Simulation summary

[PBEsol+DMFT] CoNi₃Al₃ (space group Imm2), (100) face, 4.0 Å film: maximum long-time d-shell magnetic moment in the paramagnetic phase = 1.127 μ_B, largest unscreened (instantaneous) d-shell local moment = 1.656 μ_B, QP mass enhancement = 2.421
[PBEsol] orthorhombic LaGaO₃ (space group Pnma), Nb substituting for La (Nb_La), 1 in 8: total magnetization of the cell = 2 μ_B, largest local magnetic moment (spin contribution) = 1.002 μ_B
[rVV10] MgY2Ag (space group Fm-3m), Cu substituting for Ag, 1 in 8: density of states within about 0.4 eV of the Fermi energy = 1.084 states/eV per atom
[PET-OMAD-S (machine-learned potential)] AgCuInGaSe4 (space group I-4), Tl substituting for In, 1 in 4: ΔE_sub = 0.82 eV
[PET-MAD-S 1.6 (machine-learned potential)] Sc₂ZnAl (space group P4/mmm): E_f = -0.48 eV per atom
[HSE06+D3(BJ)] Zr₂Pt₄S₆AsSe₅ (space group P3m1), middle pair: density of states within about 0.4 eV of the Fermi energy = 0.162 states/eV per atom
[HSE12s] Sc₂Ru₃Ni (space group R-3m): density of states within about 0.4 eV of the Fermi energy = 0.433 states/eV per atom
[MACE-MPA-0 (machine-learned potential)] AcZn₂PN₄ (space group I-42m), neutral vacancy on the P sublattice (V_P), 32-atom cell, from the pure elements: defect formation enthalpy ΔHf = 11.57 eV
[PET-OMat-S (machine-learned potential)] BeCdSe₂ (space group Pna2₁): lowest zone-centre optic mode frequency (negative when imaginary) = 47.58 cm-1
[HSE06] LiAg3Br4 (space group I-42m), Cd substituting for Li, 1 in 4: computed widest band gap in the vicinity of the Fermi level = 2.551 eV, computed HOMO-LUMO gap = 0.000 eV
[MGGAC] trirutile Ta₂VO₆ (remark: not the ground state): largest local magnetic moment (spin contribution) = 2.484 μ_B
[PBEsol] MgCuAs (space group P6₃mc), (11-20) face, 8.2 Å film: specific surface energy = 0.94 J m-2
[PET-MAD-S 1.6 (machine-learned potential)] Sn₂Ge₃ (space group I4₁), neutral antisite Ge on the Sn sublattice (Ge_Sn), 30-atom cell, Sn-rich: defect formation enthalpy ΔHf = -0.09 eV
[r²SCAN+D3(BJ)] 2H-NbS₂, W substituting for Nb (W_Nb), 1 in 8: unit cell dimension a = 3.313 angstrom, unit-cell edge length c = 11.95 angstrom, average bond length at the dopant site (6 nearest neighbors) = 2.424 angstrom, lattice volume change on a per-atom basis = -0.801 %
[MGGAC] RbGeO₆I (space group P312), (11-20) face, 10.1 Å film: VBM depth below vacuum = 6.78 eV
[PBEsol] TlHgInBr₅Cl (space group P1) (remark: doubtful: this method may have relaxed the cell to another structure than the given one): bulk elastic modulus = 17 GPa
[r2SCAN] Zn8Se4Te3S (space group R3m): volume per atom = 24.4 Å^3/atom
[HSE06] wolframite-type GaTaO4 (space group P2/c): computed widest band gap in the vicinity of the Fermi level = 5.134 eV, computed HOMO-LUMO gap = 5.134 eV [measured: band gap 4.61 eV (powder, diffuse reflectance)]
[PBEsol] Sc₂Pt₄ZnSi₃ (space group P-4m2), neutral antisite Zn on the Si sublattice (Zn_Si) (8-fold site), 30-atom cell: density of states within about 0.4 eV of the Fermi energy = 0.583 states/eV per atom
[OFR2] Cu₂HgSnSe₃Te (space group Cm), neutral vacancy on the Sn sublattice (V_Sn), 32-atom cell: density of states within about 0.4 eV of the Fermi energy = 0.499 states/eV per atom
[r2SCAN] CaNiCuSi₂ (space group I-4m2), neutral vacancy on the Ni sublattice (V_Ni), 25-atom cell, from the pure elements: defect formation enthalpy ΔHf = 1.68 eV
[LDA] RhCo₂ (space group P4/nmm), (001) face, 10.4 Å film: net magnetic moment μ = 1.25 μB/atom
[PBEsol] BaRuZnP, (100) slab, about 8 Å thick (on the ordered crystal's own axes): density of states within about 0.2 eV of the Fermi energy = 0.547 states/eV per atom
[r²SCAN+SOC] NbV4W5 (space group P4/mmm), (110) surface, 6.5 Å film (remark: doubtful: it includes the strain energy of another functional's geometry): specific surface energy = 3.14 J m-2